First-principles data

formula & symmetry & lab value & functional & remark & ΔH_f [eV/atom] \\
\hline
Pb6S5 & C2/m & - & MS-B86bl & - & -0.29 \\
Al4BAs3Sb2 & R3m & - & DFT (r2SCAN) & - & -0.16 \\
Rh5Au4 & I4/mmm & - & DFT (PBEsol) & - & 0.19 \\
AuAl & Pnma & AuAl (phase not stated): formation enthalpy -77.4 kJ/mol (assumed ordered) & DFT-LDA & doubtful: it includes the strain energy of another functional's geometry & -0.45 \\
CoPtSi4 & P4/mmm & - & LAK & - & -0.28 \\
Rb2K3NaO2Te & Pmm2 & - & DFT (PBEsol) & - & -1.03 \\
ordered HgS0.25Se0.5Te0.25 & P2/m & - & PET-MAD-S 1.6 (machine-learned potential) & - & -0.07 \\
Cu2HgSiSSe3 & Cm & - & hybrid DFT (HSE06) & - & -0.44 \\
TiPtAg & P4/nmm & - & vdW-DF2 & - & -0.51 \\
YAlSi & P-62m & - & optB88-vdW & doubtful: it includes the strain energy of another functional's geometry & -0.58 \\
Y3ScC2Se2 & P3m1 & - & DFT (r2SCAN) & - & -1.42 \\
Mg4N2BrI & R-3m & - & r2SCAN+SOC & - & -0.99 \\
D019 TiAl3 & - & TiAl3 (I4/mmm): formation enthalpy -148 kJ/mol (at 298 K, by direct reaction calorimetry) & AM05 & - & -0.33 \\
ordered In2.5Al0.5N2As & P3m1 & - & hybrid DFT (HSE06) & - & -0.01 \\
In5GaSb6 & P-4m2 & - & DFT (PBEsol) & - & -0.07 \\
InB3P3Sb & R3m & - & r2SCAN+D4+SOC & - & 0.09 \\